First-principles data

At the HISS level, In5GaAs2Sb4 (space group C2, no. 5) shows a theoretical direct band gap of 0.505 eV.

At the TASK level, NaMg2AlSe4 (space group I-42m, no. 121) (at the lattice parameters of NaMg2AlS4) shows a theoretical direct band gap of 4.672 eV.

According to GLLB-SC, ordered In2STe1.5Se0.5 (space group P1, no. 1) (biaxially strained by +2% in the (010) plane) has a theoretical direct band gap of 2.051 eV.

At the DSH level, K2Ba2BiSb (space group P-4m2, no. 115) shows a theoretical direct band gap of 1.888 eV.

According to HLE17, strontium zinc oxide (space group R-3m, no. 166) (biaxially strained by -2.4% in the (0001) plane) has a theoretical direct band gap of 3.600 eV. Measurements on SrZnO2 (Pnma) find a band gap of 3.95 eV (nanostructure, optical absorption edge).

According to mTASK, InAl2NP2 (space group I-4m2, no. 119) (+0.75% shear deformation between [100] and [001]) has a theoretical direct band gap of 1.203 eV.

According to evGW@r2SCAN, ScYN2 (space group P-3m1, no. 164) has a theoretical direct band gap of 1.439 eV.

At the HSE06 hybrid DFT level, CdZn2Te3 (space group P3m1, no. 156) shows a theoretical direct band gap of 1.748 eV.

At the HSE06 hybrid DFT level, silica (space group Pna21, no. 33) shows a theoretical direct band gap of 7.625 eV. As measured, SiO2 (P42/mnm) has an optical gap of 8.75 eV (single crystal, 290 K, optical absorption threshold).

According to DFT-LDA, wurtzite cadmium selenide (space group P63mc, no. 186) has a theoretical direct band gap of 0.425 eV. Measurements on it find a band gap of 1.74 eV (α, 298 K).

According to GW (G0W0 from PBE), K2LiAlH6 (space group Fm-3m) (at 3 GPa) has a theoretical direct band gap of 5.374 eV.

At the HSE06 hybrid DFT level, Sn3Ge2Si (space group I-4m2) shows a theoretical direct band gap of 0.344 eV and a reciprocal of the direction-averaged inverse hole effective mass of 0.043 m_e.